Calculated properties

Calculations on TiMo3CN3 (P3m1) with r²SCAN yield a density of electronic states g(E) within roughly 0.4 eV on either side of the Fermi level of 0.334 states/eV per atom. With r²SCAN+D3(BJ)-ATM, we obtain for the point defect B_i (q = 0) in HfTiMo2Si4 (C2/m) (32-site supercell) a density of electronic states g(E) within roughly 0.4 eV on either side of the Fermi level of 0.347 states/eV per atom. Calculations on the (010) surface of GaAlSe3 (Cm) (7.6 Å film) with HSE06@PBE yield an IP of 5.9 eV. Calculations on the RuPdSi2(001) surface (P21) (thickness t = 9.4 Å) with PBE yield a WF of 4.8 eV. With r²SCAN, we obtain for CdMg3S3Se (R3m) a mass per unit volume of 3.105 g/cm3, a ⟨dNN⟩ of 2.480 Å, a lattice parameter along the a axis of 8.177 Å, a c-axis length of 9.989 Å and an avg. distance from Mg to its 4 NNs of 2.479 Å. When ZnAl2S4 (Fd-3m) is measured, the volume is 17.88 Å³/atom (diffraction). With PBE+D3(BJ), we obtain for ZnAl2S4 (R3m) a volume per atom of 19 Å3/atom. With r²SCAN, we obtain for the alpha-Ga2O3(0001) surface (thickness t = 4.5 Å) a surface energy of 1.3 J m⁻². Calculations on LuGaO3 (R3c) with MACE-MPA-0 (machine-learned potential) yield an isotropic shear modulus μ (Hill approximation) of 66.76 GPa, a Young's modulus (Voigt–Reuss–Hill average) of 174.6 GPa, an elastic stiffness coefficient c11 of 285.3 GPa, an elastic stiffness coefficient c12 of 149.4 GPa, an elastic stiffness coefficient c13 of 89.08 GPa and an elastic stiffness coefficient c33 of 189.3 GPa. As measured, BiSbSe2Te (R3m) has a = 4.16, c = 29.41 Å (powder XRD of crushed crystals). Calculations on BiSbSe2Te (R3m) with PBE+D3(BJ) yield a lattice parameter along the a axis of 4.171 Å, a c-axis length of 28.76 Å, a mass per unit volume of 7.086 g/cm3, a ⟨dNN⟩ of 2.907 Å and an average layer-to-layer distance of 9.586 Å. Calculations on the Si5C2Ge3(100) surface (Imm2) (thickness t = 3.5 Å) with LDA yield an electron affinity χ of 4.5 eV. Calculations on a (001) film of Ta (about 10 Å thick, with Ti for the outermost Ta) with optB86b-vdW yield a WF of 3.5 eV. Calculations on the point defect Va_O (q = 0) (site 1 of 2) in Li2TaNbO6 (R3) (40-atom supercell, elemental reference states) with PBEsol (remark: doubtful: it includes the strain energy of another functional's geometry) yield an E_form of 6.3 eV. With MACE-MPA-0 (machine-learned potential), we obtain for Ba2SrHf3O9 (Cmmm) a volume per atom of 15 Å3/atom. Calculations on a neutral Sc vacancy (site 1 of 2) in YSc2InN4 (I-4m2) (under -0.75% of biaxial strain in the (001) plane, 40-atom cell) with PBEsol (remark: doubtful: the moment doesn't fit the electron count, so bands are partly filled on this k-mesh) yield a net spin magnetisation per cell of 1.295 Bohr magnetons and a highest spin moment of any atom of 0.325 Bohr magnetons. Calculations on the (100) surface of NbAs (I41md) (3.5 Å film) with PBE yield a WF of 4.8 eV. With PBE, we obtain for HfZr3O8 (I-42m) a mass per unit volume of 7.001 g/cm3, a ⟨dNN⟩ of 2.072 Å, a lattice parameter along the a axis of 5.111 Å, a c-axis length of 10.54 Å and an avg. distance from Zr to its 4 NNs of 2.080 Å. With HSE03, we obtain for the point defect Va_C (q = 0) (site 2 of 2) in graphite (C) (P63/mmc) (36-site supercell) (remark: doubtful: the moment doesn't fit the electron count, so bands are partly filled on this k-mesh) a theoretical gap between the highest occupied and lowest unoccupied levels of 0.000 eV, a net spin magnetisation per cell of 1 Bohr magnetons and a highest spin moment of any atom of 0.113 Bohr magnetons. With PBE, we obtain for Cu4Al3 (R-3m) a density of electronic states g(E) within roughly 0.2 eV on either side of the Fermi level of 0.307 states/eV per atom. With PBEsol, we obtain for the Co2Si(100) surface (Pnma) (thickness t = 4.8 Å) a density of electronic states g(E) within roughly 0.2 eV on either side of the Fermi level of 1.144 states/eV per atom, a spin polarization near the Fermi level of -58.35 % and a highest spin moment of any atom of 1.411 Bohr magnetons. With PBEsol, we obtain for CdNi2O4 (Fd-3m) a volume per atom of 11 Å3/atom. Calculations on a 2D form of Bi2BrI5 (Cm) (1-layer-thick film) with HSEsol yield a theoretical E_gap of 3.2 eV. Measurements on bulk BiSb3Te6 (alloy, R-3m) find a band gap of 0.17 eV (FTIR absorption edge). Calculations on a 2D form of BiSb3Te6 (Cm) (1-layer-thick film) with revPBE+D3(BJ) yield a theoretical min. direct gap of 1.071 eV. With LDA, we obtain for a 2D form of MgAl2H8 (P-3m1) (1-layer-thick film) an IP of 7.8 eV. With PBE, we obtain for the point defect In_Si in SrAl2Si2 (P-3m1) (1-in-12 replacement) a density of electronic states g(E) within roughly 0.4 eV on either side of the Fermi level of 0.194 states/eV per atom.